Computed values

| compound | space group | theory | result | experimental value |
|---|---|---|---|---|
| SrMo2O7 | P-1 | r2SCAN | volume per atom 14.1 Å³ per atom | - |
| MgV2O3 | C2/m | HSE06 | ΔEf -2.58 eV atom⁻¹ | - |
| CoV₂Hf | P2₁/m, #11 | r2SCAN | ΔEf -0.15 eV atom⁻¹ | - |
| Ru₂MgO₅ | Cm, #8 | r2SCAN | calculated Eg 0.08 eV | - |
| RuAu₂O₅ | P2₁/m, #11 | r2SCAN | calculated density 8.00 g cm⁻³; E_compound − E_competing phases 68 meV per atom; energy of cohesion 3.89 eV atom⁻¹; total DOS at the Fermi energy 0.29 per eV per atom | - |
| Bi2ZnTiO6 | P3 | r2SCAN+D4 | calculated minimum vertical gap between the valence and conduction bands 3.25 eV | - |
| Y2CuHfO6 | P21/c | r2SCAN | volume per atom 12.2 Å³ per atom | - |
| FeBiSiO₅ | C2/c, #15 | HSE06 | magnetic moment per atom 0.00 Bohr magnetons per atom | - |
| HfFe₂Se₄ | P3̄m1, #164 | r2SCAN+rVV10 | largest atomic magnetic moment 3.14 μ_B; spontaneous magnetization 0.00 T; absolute value of the spin polarization at EF 0.00 %; FM stabilisation energy against the most favourable competing order -162 meV per magnetic atom | - |
| Zr₂Ge₃ | C222₁, #20 | r2SCAN | calculated density 7.12 g cm⁻³; E_compound − E_competing phases 54 meV per atom; energy of cohesion 5.28 eV atom⁻¹; total DOS at the Fermi energy 0.13 per eV per atom | - |
| V₃TaMn₂Sb₂Te₄ | P3̄m1, #164 | r2SCAN+rVV10 | calculated density 7.30 g cm⁻³; E_compound − E_competing phases 79 meV per atom; energy of cohesion 4.19 eV atom⁻¹; total DOS at the Fermi energy 0.16 per eV per atom | - |
| perovskite TcCaO₃ | - | SCAN | volume per atom 11.5 Å³ per atom | volume = 11.53 Å³/atom (4 K, diffraction) |